tetragonal Cd3P2: calculated and measured properties

Band gap. Measurements give 0.55 eV (bulk). Calculations give 0.65 eV with HSEsol, 0.66 eV with HSE06 with spin-orbit coupling, on the r²SCAN structure, 0.44 eV with G₀W₀@r²SCAN, plus r²SCAN's shift by spin-orbit coupling, on the r²SCAN structure, 0.00 eV with DFT-LDA, 0.37 eV with r²SCAN with spin-orbit coupling, on the r²SCAN structure, 0.46 eV with GLLB-SC, on the r²SCAN structure, 0.11 eV with OFR2, 1.00 eV with HISS, on the r²SCAN structure, 1.56 eV with r²SCAN0, 1.27 eV with PBE0, 0.00 eV with DFT (PBEsol), 0.00 eV with DFT (PBE), 0.38 eV with r2SCAN meta-GGA and 0.67 eV with HSE06 hybrid DFT.

Bulk modulus. Experiment gives 64.7 GPa (powder, 295 K, synchrotron X-ray diffraction in a diamond-anvil cell). Calculations give 63 GPa with r²SCAN+rVV10 and 60 GPa with r2SCAN meta-GGA.

Lattice constant a. In the lab it is 8.75 Å (tetragonal) and 8.74 Å (D5_9). Calculations give 8.798 Å with HSE06 hybrid DFT, 8.796 Å with rev-vdW-DF2, 8.782 Å with optB86b-vdW, 8.788 Å with r2SCAN meta-GGA, 8.709 Å with AM05, 8.701 Å with DFT (PBEsol), 8.735 Å with r²SCAN+D3, 9.074 Å with BLYP, 8.751 Å with r²SCAN+D4, 8.762 Å with SCAN, 8.79 Å with PBE0, 8.76 Å with r²SCAN0, 8.861 Å with DFT (PBE) and 8.601 Å with DFT-LDA.

Density. Experiment gives 5.6 g/cm³ (300 K, X-ray). Calculations give 5.65 g/cm³ with r²SCAN+rVV10, 5.56 g/cm³ with r2SCAN meta-GGA and 5.704 g/cm³ with DFT (PBEsol).